{"compound": "hexagonal cadmium telluride", "method": "DFT-PBEsol", "elastic constant C44 [GPa]": 11.80, "VRH Poisson's ratio": 0.351, "polycrystalline longitudinal sound velocity [km/s]": 3.217, "shear sound speed (polycrystalline) [km/s]": 1.540, "θ_D^el [K]": 158.8, "observed": "CdTe (F-43m): Poisson's ratio = 0.4; CdTe (cubic, F-43m): Debye temperature = 160 K; CdTe (zincblende, F-43m): longitudinal speed of sound = 3.4 km/s (300 K), transverse speed of sound = 1.7 km/s (300 K)"}
{"compound": "Sn2Si3", "space_group": "Cm", "method": "DFT (r2SCAN)", "volume [Å³ per atom]": 25}
{"compound": "FeCo2NiB4", "space_group": "Pm", "system": "at p = 16 GPa", "method": "DFT-PBE", "largest local spin magnetic moment μ_spin [μ_B]": 0.000}
{"compound": "ZrGa3", "space_group": "I4/mmm", "system": "at the lattice parameters of TiGa3", "method": "DFT-PBE", "ab-plane ρ × λ [10⁻¹⁶ Ω m²]": 14.46, "ρ_0 × λ (∥ c) [10⁻¹⁶ Ω m²]": 15.54}
{"compound": "SbGa3N2AsP", "space_group": "Cm", "method": "MACE-MPA-0 (machine-learned potential)", "E_f [eV/atom]": 0.0}
{"compound": "Pb5HgTe6", "space_group": "P-6m2", "method": "MACE-MPA-0 (machine-learned potential)", "volume [Å³ per atom]": 43}
{"compound": "B2NP", "space_group": "R3m", "system": "(0001) in-plane biaxial strain of +3%", "method": "DFT (LDA)", "volume [Å³ per atom]": 9}
{"compound": "příbramite (copper antimony diselenide)", "space_group": "Pnma", "method": "DFT-PBE", "remark": "doubtful", "conduction-band effective mass [m_e]": 0.46}
{"compound": "ScAg2", "space_group": "I4/mmm", "method": "DFT-PBEsol", "density of states N(E) averaged over approximately E_F ± 0.2 eV [states/eV per atom]": 0.394, "average band velocity magnitude at E_F [10⁵ m/s]": 5.187, "melting temperature [K]": 1461, "observed": "melting point = 1428 K"}
{"compound": "HfTa4W2C7", "space_group": "R3m", "system": "(0001) in-plane biaxial strain of -1.5%", "method": "DFT (r2SCAN)", "lattice parameter a [Å]": 3.106, "length of lattice vector c [Å]": 54.70, "calculated density [g/cc]": 14.76, "mean nearest-neighbor separation [Å]": 2.205, "shortest Hf–neighbor distance in the first coordination shell [Å]": 2.264, "longest Hf–neighbour distance in the first coordination sphere [Å]": 2.264}
{"compound": "D022 vanadium trialuminide", "method": "DFT-PBE", "density of states N(E) averaged over approximately E_F ± 0.2 eV [states/eV per atom]": 0.197, "average band velocity magnitude at E_F [10⁵ m/s]": 2.147}
{"compound": "PtPb2", "space_group": "I4/mcm", "method": "PET-OMat-S (machine-learned potential)", "G_H [GPa]": 12.73, "E_Hill [GPa]": 35.82, "elastic constant C11 [GPa]": 90.52, "elastic constant C12 [GPa]": 59.16, "elastic constant C13 [GPa]": 47.99, "elastic constant C33 [GPa]": 87.18}
{"compound": "Ga2AlSb3", "space_group": "Imm2", "method": "vdW-DF-C09", "lowest ω_opt(Γ) (< 0 if imaginary) [1/cm]": 52.20}
{"compound": "Y2FeCo3B4", "space_group": "C222", "system": "+2.4% [001] uniaxial strain", "method": "DFT-PBEsol", "volume [Å³ per atom]": 12}
{"compound": "Cd2SeTe", "space_group": "P3m1", "method": "DFT-PBE", "volume [Å³ per atom]": 33}
{"compound": "AlInGa6P2As6", "space_group": "Cm", "system": "+2.25% shear deformation between [100] and [010]", "method": "SevenNet-l3i5+D3(BJ) (machine-learned potential)", "elastic strain energy [meV/atom]": 1.177, "shear stress σ_s [GPa]": 0.740}
{"compound": "FeC2N2O2", "space_group": "C2/m", "method": "r²SCAN+rVV10", "conduction-band effective mass [m_e]": 2.46}
{"compound": "Ni2Cu3", "space_group": "R-3m", "method": "DFT-PBEsol", "volume [Å³ per atom]": 11}
{"compound": "GeHf2N4", "space_group": "Pm", "method": "DFT-PBEsol", "volume [Å³ per atom]": 15}
{"compound": "WMoSe2Te2", "space_group": "P3m1", "system": "+2% biaxial strain in the (0001) plane", "method": "rev-vdW-DF2", "strain perpendicular to the (0001) plane [%]": -0.949}
{"compound": "CaAl2", "space_group": "Fd-3m", "system": "at the lattice parameters of CaIr2", "method": "DFT-PBE", "mean nearest-neighbor separation [Å]": 2.835, "mean bond length between the Al site and its 6 nearest neighbours [Å]": 2.681}
{"compound": "Ti2N2O", "space_group": "Cmc21", "method": "DFT-PBEsol", "conduction-band effective mass [m_e]": 0.91}
{"compound": "Ti2NbN3", "space_group": "I4/mmm", "system": "+2.4% biaxial strain in the (001) plane", "method": "DFT-PBEsol", "lattice parameter a [Å]": 3.096, "length of lattice vector c [Å]": 12.67, "calculated density [g/cc]": 6.309, "mean nearest-neighbor separation [Å]": 2.081, "shortest Nb–neighbor distance in the first coordination shell [Å]": 2.149, "longest Nb–neighbour distance in the first coordination sphere [Å]": 2.189}
{"compound": "BiInAsSb", "space_group": "R3m", "method": "MACE-MPA-0 (machine-learned potential)", "G_H [GPa]": 11.83, "E_Hill [GPa]": 32.52, "elastic constant C11 [GPa]": 57.80, "elastic constant C12 [GPa]": 30.06, "elastic constant C13 [GPa]": 40.18, "elastic constant C33 [GPa]": 53.02}